First-principles data

PBE run on Y2Cr12Sb7 [P3, No. 143] finished: largest atomic spin magnetic moment = 3.280 μB
PBE run on Ca2FePtAs2 [Pmc21] finished: largest atomic spin magnetic moment = 2.110 μB
r2SCAN run on Cs2MnSe2 [Ibam, No. 72] finished: largest atomic spin magnetic moment = 4.383 μB
PBE run on VCo6Sn2Ge4 [P6/mmm, No. 191] finished: largest atomic spin magnetic moment = 1.860 μB
PBE run on Co2Ag2AlAs [P3m1, No. 156] (remark: doubtful) finished: largest atomic spin magnetic moment = 0.193 μB
revPBE run on vanadium(IV) sulfide [Pa-3, No. 205], -1% (001) biaxial strain finished: largest atomic spin magnetic moment = 1.578 μB
LDA run on BaMn2Bi2 [I4/mmm, No. 139], +1.2% (100) biaxial strain finished: largest atomic spin magnetic moment = 3.698 μB [lab value: unstrained BaMn2Bi2 (ThCr2Si2-type, I4/mmm): ordered moment = 3.83 μB (single crystal, for Mn, 4 K, single-crystal neutron diffraction)]
PBE run on ZrVP [Pnma, No. 62] finished: largest atomic spin magnetic moment = 0.000 μB
PBE+U run on NaV3Ni2O8 [Cm, No. 8] finished: largest atomic spin magnetic moment = 1.820 μB
PBE run on YNiSnSb [I-42d] finished: largest atomic spin magnetic moment = 0.000 μB
PBE+U run on LiInV2O7 [C2, No. 5] finished: largest atomic spin magnetic moment = 0.000 μB
PBE run on lithium iron(II) phosphate [Fdd2, No. 43] finished: largest atomic spin magnetic moment = 3.585 μB, energy per atom referenced to the Pnma structure = 51.51 meV/atom [lab value: LiFePO4 (olivine, orthorhombic, Pnma): ordered moment = 4.09 μB (for Fe, quoted from earlier work)]
PBEsol run on Ca2TiMnO6 [P4/mmm, No. 123] finished: largest atomic spin magnetic moment = 2.561 μB
PBE+U run on EuAu3Al7 [R-3c, No. 167] finished: largest atomic spin magnetic moment = 6.710 μB
r2SCAN run on AgCrMo2O8 [C2/c, No. 15] finished: largest atomic spin magnetic moment = 2.810 μB
r2SCAN run on CdMn3Se4 [P3m1, No. 156], +0.8% (0001) biaxial strain finished: largest atomic spin magnetic moment = 4.495 μB
HSE06@PBE run on BaSrLaRuO6 [R3, No. 146], (0001) in-plane biaxial strain of -4.5%, no out-of-plane cell relaxation finished: largest atomic spin magnetic moment = 1.983 μB
r2SCAN run on MnP2F12 [I-42d, No. 122] finished: largest atomic spin magnetic moment = 4.670 μB
PBE+U run on K2NiF4-type Sr2MnO4 finished: largest atomic spin magnetic moment = 3.017 μB [lab value: ordered moment = 2.42 μB (K2NiF4 type, for Mn, along c, neutron diffraction)]
PBE+U run on Ba2WVO6 [Fm-3m] finished: largest atomic spin magnetic moment = 2.540 μB
HSEsol run on FeCo3S8 [R-3], -2% biaxial strain in the (0001) plane finished: largest atomic spin magnetic moment = 1.015 μB
r2SCAN run on Tl4HgVO5 [Cmcm, No. 63] finished: largest atomic spin magnetic moment = 0.760 μB
HSEsol run on MnTe [P63/mmc] finished: largest atomic spin magnetic moment = 4.292 μB [lab value: ordered moment = 4.62 μB (for Mn, at 2 K, by neutron diffraction, on a single crystal)]
PBE run on CrFeO3 [R3c, No. 161] finished: largest atomic spin magnetic moment = 3.629 μB